CeCoIn5 in P4/mmm by r²SCAN+D4 => cell length a 4.615 Å, c 7.469 Å; vs observed: a = 4.62, c = 7.56 Å (powder X-ray diffraction)
CdCr2S4 thiospinel by SCAN => μ_spin(Cr) 2.74 μ_B; vs observed: ordered moment = 3 μB (normal cubic spinel, single crystal, for Cr, 2 K, SQUID magnetometry)
spinel LiTi2O4 by revPBE => cell length a 8.505 Å; vs observed: a = 8.405 Å (spinel, powder X-ray diffraction)
NaBrO3 in P213 by RPBE => B0 17 GPa; vs observed: bulk modulus = 30.9 GPa (single crystal, 298 K, from single-crystal elastic constants)
D019 Mg3Cd by revPBE+D3 => average volume per atom 20.2 A^3/atom
full-Heusler Ni2HfSn in Fm-3m by vdW-DF2 => average volume per atom 16.6 A^3/atom; vs observed: volume = 15.19 Å³/atom (diffraction)
olivine-type BeAl2O4 by DFT-r2SCAN => average volume per atom 8.1 A^3/atom; vs observed: volume = 8.14 Å³/atom (diffraction)
NdN in Fm-3m by SCAN => average volume per atom 17.0 A^3/atom; vs observed: volume = 16.58 Å³/atom (diffraction)
ThS in Fm-3m by DFT-HSE06 => ΔHf -2.01 eV per atom; vs observed: formation enthalpy = -2.17 eV/atom (face-centred cubic)
LiClO4 in Pnma by optB88-vdW => ΔHf -0.65 eV per atom; vs observed: formation enthalpy = -380.3 kJ/mol (powder, 298.15 K, solution calorimetry)
IrSb3 in Im-3 by HSEsol => θD 321 K; vs observed: Debye temperature = 303 K (skutterudite)
altaite (PbTe) by r²SCAN+D3 => cell length a 6.493 Å; vs observed: a = 6.461 Å (single crystal, undoped)
SrMgSnSe4 in Fdd2, using the r2SCAN-rVV10 relaxed structure by HSE06 with spin-orbit coupling => computed smallest direct band-gap energy Eg,dir 2.75 eV
rhombohedral NiS by RPBE => μ_spin(Ni) 0.00 μ_B; vs observed: NiS (hexagonal, P63/mmc): ordered moment = 1.7 μB (for Ni, neutron diffraction)
berndtite (SnS2) in P-3m1 by DFT-r2SCAN => cell length a 3.675 Å, c 6.257 Å; vs observed: a = 3.638, c = 5.88 Å (CdI2 (brucite) type, one-layer hexagonal, single crystal, 300 K, single-crystal X-ray diffraction)
orpiment (As2S3) by vdW-DF3-opt2 => computed smallest direct band-gap energy Eg,dir 1.81 eV; vs observed: As2S3 (phase not stated): smallest direct gap = 2.9 eV (single crystal, 10 K, strong direct-transition edge, optical absorption)